- amorphous phase of InGaZnO4 (3 K/ps quench), Zn atom (bonded to 5 O at 1.94 to 2.32 Å), quenched, defect-free, sample ID 5: r2SCAN with semicore states (remark: such values missed their lab check; a learned potential made the glass) ⁶⁷Zn quadrupole coupling constant (C_Q) -15.4 MHz
- diamond cubic silicon, nearest-neighbor Al_Si–Fe_i pair, charge 0, spin 3/2, about Cs symmetry, nucleus: Fe with 9 Si at 2.45 to 2.80 Å and 1 Al at 2.46 Å, part of the defect and with the most spin: r2SCAN on HSE06 geometries (remark: transition-metal guests' couplings missed their lab check; the orbital term is left out, and may be large) isotropic component of the ⁵⁷Fe A tensor -10.2 MHz, anisotropic ⁵⁷Fe hyperfine coupling constant b (A∥ = a + 2b) 1.87 MHz
- vacuum-separated ZrO2 (001) slab containing 8 cation planes and constructed from the non-centrosymmetric orthorhombic structure (space group Pca2_1), polar axis ∥ c, H2O adsorbed on both sides (2 per side per 27 Å² cell), the positive side losing 1 H⁺ per cell to the negative side: r2SCAN+rVV10 (remark: not checked against measurements) surface stress along the 5.06 Å cell edge (tensile positive) 0.24 N/m, surface stress perpendicular to the 5.06 Å cell edge (tensile positive) -1.05 N/m, abs. shear surface stress (along the 5.06 Å cell axis) 1.02 N/m
- bare Cu(111) surface, surface Cu atom (bonded to 9 Cu, and to Cl of the adsorbate; 0.1 Å above the adsorbate-free surface's top heavy atom; one of 4 alike) beside reacted SiCl4 (split into Cl3Si (on Cu) and Cl (on Cu)), adsorbed at an areal density of 1.14/nm²: RPBE ΔSCF on r2SCAN+rVV10 geometries (remark: its lab check passed, but had no case like this; other products may be lower) Cu 2p3/2 XPS peak position on a Fermi-referenced binding-energy scale calibrated with one measured line 932.55 eV, binding energy offset of the copper 2p3/2 photoemission peak from the substrate's own peak -0.26 eV
- gaseous PdF4, name: palladium tetrafluoride: binary-encounter-Bethe (BEB) theory on Hartree-Fock orbitals with an ωB97M-V threshold (remark: not checked against measurements; its ionization threshold is unsure; Hartree-Fock's electronic state may differ from DFT's) electron-impact ionization rate constant (Maxwellian EEDF, T_e = 2 eV) 8.1e-18 m³/s, electron-impact ionization rate constant (Maxwellian EEDF, T_e = 3 eV) 1.7e-16 m³/s, electron-impact ionization rate constant (Maxwellian EEDF, T_e = 5 eV) 2.5e-15 m³/s, electron-impact ionization rate constant (Maxwellian EEDF, T_e = 10 eV) 2.4e-14 m³/s
- the gas-phase dissociative electron attachment e⁻ + SiCl2BrI → SiCl2Br⁻ + I: B2GP-PLYP-D3(BJ)//ωB97X-D3(BJ) (remark: not checked against measurements) thermochemical threshold E_th(0 K) 0.11 eV
- O(2×1)/Mo(110) with threefold-hollow adsorption at θ_O = 0.5, Cl atom (in Cl3Si; bonded to Si; one of 3 alike) of reacted SiCl4 (split into Cl3Si (on O) and Cl (on Mo)), adsorbed at an areal density of 0.89/nm²: RPBE ΔSCF on r2SCAN+rVV10 geometries (remark: its lab check passed, but had no case like this; other products may be lower) Cl 2p3/2 XPS peak position on a Fermi-referenced binding-energy scale calibrated with one measured line 200.27 eV
- aqueous cleavage of the Si-O bond of Si(OPO(OH)2)(OSiH3)2-OSiH3 (a cluster model of SiO2) by H3PO4, explicit solvation by 3 further H2O, 1 mol dm⁻³ etchant, by an associative mechanism: ωB97M-V/SMD//B3LYP-D4 (remark: this method missed its lab check; in ωB97M-V/SMD it lies below a neighboring minimum, so is no barrier from that side) G(TS1) − G(separated reactants) for Si–O bond formation with H transfer at 25 °C 18.0 kJ mol⁻¹, TS2 free energy referenced to the free reactants (H-transfer step, T = 25 °C) 34.1 kJ mol⁻¹
- indium nitride (P6_3mc), As on N's site at the I1 stacking fault on (0001), q = 0: HSE06 on r2SCAN geometries (remark: not checked against measurements) ΔE_seg (site adjacent to the fault plane, nearest position, negative = segregation favored) -0.098 eV
- Rh_2/GaN(10-10) (clean surface), most favorable adsorption geometry found, cluster unreacted with the surface: r2SCAN+rVV10 (remark: this method missed its lab check) average adatom–adatom binding energy per atom of the cluster, isolated-adatom reference (positive = attractive) 0.69 eV, adatom detachment energy (one atom, final state an isolated adatom) 1.38 eV, per-atom energy with the bulk metal as zero 1.95 eV, cohesive energy per atom of the adsorbed cluster, including its bonding to the surface, vs. free atoms (positive = bound) 3.83 eV
- bare m-HfO2(-111) surface, etch step SOCl2(g) → Cl (on 1 Hf) + SOCl (on 2 Hf and 1 O) (SOCl2 breaking its S-Cl bond), surface area of 1.31 nm² per cell: r2SCAN+rVV10 (remark: not checked against measurements; no saddle was found; the path starts from an adduct; the saddle covers only a later part of the step) activation barrier relative to the initial state 0.00 eV
- CH4 adsorbed on the clean W(110) surface, undissociated, 0.88 molecules/nm²: rev-vdW-DF2 (remark: the same calculation in r2SCAN+rVV10 missed its lab check) E_slab+ads − E_slab − E_ads,free -0.12 eV
- ruthenium aluminide (Pm-3m): RPBE on r2SCAN geometries E_form -0.6 eV atom⁻¹; vs expt.: formation enthalpy = -124.1 kJ/mol, or -0.6431 eV/atom (powder, direct synthesis calorimetry)
- NbAs (I41md), free-standing 1.77 nm thick (001) film, 12 atomic layers, unlike faces with the top one Nb-terminated, with 8.3 H atoms/nm² adsorbed in an ordered layer on the top face, 300 K, current along the less conductive in-plane <100> axis: DFT-r2SCAN (remark: not checked against measurements; magnetic here, unlike the bulk, perhaps spuriously; functionals differ widely on its moments) ballistic conductance per width G/W at -0.2 eV relative to the Fermi level 7.10 G₀/nm, ballistic conductance per width G/W at -0.1 eV relative to the Fermi level 6.22 G₀/nm, ballistic conductance per width G/W at +0.1 eV relative to the Fermi level 3.71 G₀/nm, ballistic conductance per width G/W at +0.2 eV relative to the Fermi level 3.46 G₀/nm
- amorphous In-Ga-Zn oxide (In:Ga:Zn = 4:2:3), Zn atom (bonded to 4 O; 3.96 Å from the defect) at an O vacancy holding one H (charge -1; as H on metal; the missing O was bonded to 1 In, 1 Ga and 1 Zn; nearest metals Zn at 1.8 Å, In at 1.8 Å, In at 2.8 Å, In at 2.9 Å and Ga at 3.1 Å): HSE06 on r2SCAN geometries (remark: such values missed their lab check; a learned potential made the glass; metals trap two of the electrons, and in HSE06 such forms are almost never as stable as charge +1) ⁶⁷Zn quadrupole coupling constant (C_Q) 16.1 MHz
- amorphous ternary oxide containing indium and zinc in a mole ratio of 1 to 5, O atom (bonded to 4 Zn; to 5 Zn without the defect; 2.55 Å from the defect) at an O vacancy (charge +2; the missing O was bonded to 4 Zn; nearest metals Zn at 2.1 Å, Zn at 2.5 Å, Zn at 2.6 Å, Zn at 2.7 Å and Zn at 3.7 Å): DFT-r2SCAN (remark: such values missed their lab check; a learned potential made the glass; includes a lasting rearrangement of the glass) ¹⁷O C_Q 4.01 MHz, electric field gradient asymmetry parameter 0.33
- gas-phase reaction SbH2(OH) → SbH + H2O: transition-state theory on PBE0-D3(BJ) (remark: not checked against measurements; the products need a change of spin) decadic logarithm of k∞ in s⁻¹ at a temperature of 200 °C -8.4, decadic logarithm of k∞ in s⁻¹ at a temperature of 300 °C -4.6, decadic logarithm of k∞ in s⁻¹ at a temperature of 400 °C -1.9
- amorphous In-Ga-Zn-O (In:Ga:Zn = 2:1:2), O atom (bonded to 1 In and 3 Ga; 2.86 Å from the defect) at an O vacancy holding one H (charge +1; as H on metal; the missing O was bonded to 1 In, 1 Ga and 1 Zn; nearest metals Ga at 1.8 Å, Zn at 1.9 Å, In at 2.2 Å, In at 3.5 Å and Ga at 3.5 Å): DFT-r2SCAN (remark: not checked against measurements; a learned potential made the glass; without the cell's charged background, about 0.2 eV higher per unit of positive charge; with the core hole its sign may differ) O 1s binding energy shift without final-state effects, relative to the O average in the defect-free film 0.48 eV, O 1s BE shift (initial state only, same atom, defective minus pristine) 0.09 eV
- 3C-SiC (F-43m) with As on 3.7% of the C sites (1.8×10²¹ cm⁻³), periodic array of neutral dopants, at the undoped r2SCAN lattice, no spin-orbit coupling: LAK on r2SCAN geometries (remark: not checked against measurements) ratio of free-electron concentration to dopant concentration 1
- reaction Rh(acac)(CO)2(g) + 27/2 O3(g) → Rh(s) + 7 CO2(g) + 27/2 O2(g) + 7/2 H2O(g), acac: acetylacetonate: ωB97M(2) with measured sublimation enthalpies (remark: the same calculation in ωB97M-V missed its lab check) ΔH_298K for the reaction -54.92 eV
- corundum (alumina), Rh_i, total magnetic moment 0 μB for q = +3 and 1 μB for q = +2, metastable configuration at q = +3: DFT-r2SCAN (remark: this method missed its lab check) (3+/2+) defect level above the top of the valence band 2.51 eV, (3+/2+) defect level below the bottom of the conduction band 4.64 eV
- Hf0.5Zr0.5O2:Y (Pca2₁, 6.25% cation-site substitution, 1.56% of O sites vacant for charge balance), Hf15Zr15Y2O63 SQS (one configuration), (111) film, in-plane strain +3% biaxial, single domain, long axis labelled 1, polarization axis labelled 3 with its sense taken from the fluorite parent: DFT-r2SCAN (remark: not checked against measurements; the polar phase is strongly distorted) piezoelectric stress constant e33 -2.38 C/m2, piezoelectric stress constant e31 -4.54 C/m2, piezoelectric stress constant e32 -3.28 C/m2, piezoelectric stress constant e15 -0.53 C/m2, piezoelectric stress constant e24 0.76 C/m2
- polar orthorhombic (Pca21) HfO2 with La on 6.25% of the cation sites and Mo on 3.12% of the cation sites, fully relaxed Hf29La2MoO64 supercell, one special quasi-random structure: DFT-HSE06 (remark: not checked against measurements) mean electronic dielectric constant 4.46
- the reaction CH3C(C)C(C)CH* + O* → CH2C(C)C(C)CH* + OH* on Ru(10-11): RPBE//rev-vdW-DF2 (remark: the barrier may be too low, as DFT didn't follow the whole path) activation energy E_a (reference: reactants adsorbed separately) 1.35 eV